{"compound": "La2Au2Sn", "space_group": "P4/mbm, #127", "method": "PBE", "volumetric mass density [g cm⁻³]": 9.71, "energy relative to competing phases [meV atom⁻¹]": -5, "E_coh [eV atom⁻¹]": 4.41, "electronic DOS g(EF) [per eV per atom]": 0.57}
{"compound": "AgPdTe2", "space_group": "P-3m1, #164", "method": "r²SCAN+rVV10", "atomic volume [A^3/atom]": 23.1}
{"compound": "EuMoN2", "space_group": "R-3m", "method": "PBE", "elastic shear modulus [GPa]": 122, "tensile modulus [GPa]": 307}
{"compound": "PbHgF6", "space_group": "R-3, #148", "method": "r2SCAN", "volumetric mass density [g cm⁻³]": 6.77, "energy relative to competing phases [meV atom⁻¹]": -23, "E_coh [eV atom⁻¹]": 2.97}
{"compound": "RbLi4GaO4", "space_group": "C222_1, #20", "method": "r2SCAN", "ΔHf [eV atom⁻¹]": -1.97}
{"compound": "Lu4O4TeSe", "space_group": "P-3m1, #164", "method": "HSE06", "calculated minimum direct band gap [eV]": 1.14}
{"compound": "Cu2Ge2Te3", "space_group": "R-3m, #166", "method": "HSE06", "calculated minimum direct band gap [eV]": 1.15}
{"compound": "Hf2Co3Si4", "space_group": "Cmce, #64", "method": "r2SCAN", "magnetic moment per atom [μ_B/atom]": 0.00}
{"compound": "AlBS3", "space_group": "C2/m, #12", "method": "r²SCAN+rVV10", "volumetric mass density [g cm⁻³]": 2.74, "energy relative to competing phases [meV atom⁻¹]": 117, "E_coh [eV atom⁻¹]": 4.61}
{"compound": "MoCoSi", "space_group": "Cmcm", "method": "r2SCAN", "elastic shear modulus [GPa]": 170, "tensile modulus [GPa]": 425}
{"compound": "AgTaCl7", "space_group": "P-1, #2", "method": "r2SCAN", "volumetric mass density [g cm⁻³]": 3.60, "energy relative to competing phases [meV atom⁻¹]": 25, "E_coh [eV atom⁻¹]": 3.43}
{"compound": "Sr2VN3", "space_group": "C2/c, #15", "method": "r2SCAN", "atomic volume [A^3/atom]": 16.1}
{"compound": "Fe3CoB2", "space_group": "Pma2", "method": "r2SCAN", "atomic volume [A^3/atom]": 9.0}
{"compound": "Hf3Ni3Sb4", "space_group": "I-43d, #220", "method": "r²SCAN+rVV10", "volumetric mass density [g cm⁻³]": 10.88, "energy relative to competing phases [meV atom⁻¹]": 26, "E_coh [eV atom⁻¹]": 5.23}
{"compound": "Fe3CrO6", "space_group": "R3, #146", "method": "PBE+U", "atomic volume [A^3/atom]": 10.4}
{"compound": "Sr2Ge", "space_group": "Fm-3m", "method": "r²SCAN+rVV10", "volumetric mass density [g cm⁻³]": 3.73, "energy relative to competing phases [meV atom⁻¹]": 21, "E_coh [eV atom⁻¹]": 3.29}
{"compound": "NaTaN2", "space_group": "R-3m, #166", "method": "G0W0 from r²SCAN (with r²SCAN's spin-orbit coupling added)", "calculated minimum direct band gap (G0W0+SOC) [eV]": 2.88, "calculated G0W0+SOC direct–fundamental gap difference [eV]": 0.64}
{"compound": "ReB2-type MnB2", "measured": "MnB2 (P6/mmm): bulk modulus 169.9 GPa (powder, X-ray diffraction in a diamond anvil cell)", "method": "r2SCAN", "bulk modulus B [GPa]": 262}
{"compound": "Mn3RhC", "space_group": "Pm-3m, #221", "method": "r2SCAN", "largest atom-resolved magnetic moment [Bohr magnetons]": 2.98, "Js [T]": 0.00, "abs((N_↑ − N_↓)/(N_↑ + N_↓)) at EF [%]": 0.0, "lowest energy among non-FM spin configurations, referenced to FM [meV per magnetic atom]": -178}
{"compound": "KTiO(BO3)", "space_group": "P3", "method": "r2SCAN", "volumetric mass density [g cm⁻³]": 2.95, "energy relative to competing phases [meV atom⁻¹]": 59, "E_coh [eV atom⁻¹]": 6.10}
{"compound": "Li4Ca3Si2N6", "space_group": "P-1", "method": "PBEsol", "ΔHf [eV atom⁻¹]": -1.08}
{"compound": "MgSiF6", "space_group": "R-3", "method": "the Bethe-Salpeter equation (on r²SCAN's bands)", "BSE binding energy of the lowest singlet exciton [eV]": 1.937, "energy separation from S1 to the first bright excitonic state [meV]": 602, "total oscillator strength of the first bright excitonic transition [per nm³]": 1.81, "f_osc (first bright exciton, optimal polarization) [per nm³]": 2.7}
{"compound": "δ-MoN", "space_group": "P63mc", "measured": "MoN (hexagonal): density 9.18 g/cm³ (theoretical (full) density)", "method": "PBE", "volumetric mass density [g cm⁻³]": 9.02, "energy relative to competing phases [meV atom⁻¹]": -57, "E_coh [eV atom⁻¹]": 6.20, "electronic DOS g(EF) [per eV per atom]": 0.37}
{"compound": "NaRaBi", "space_group": "P-62m, #189", "method": "HSE06", "calculated band gap [eV]": 0.48}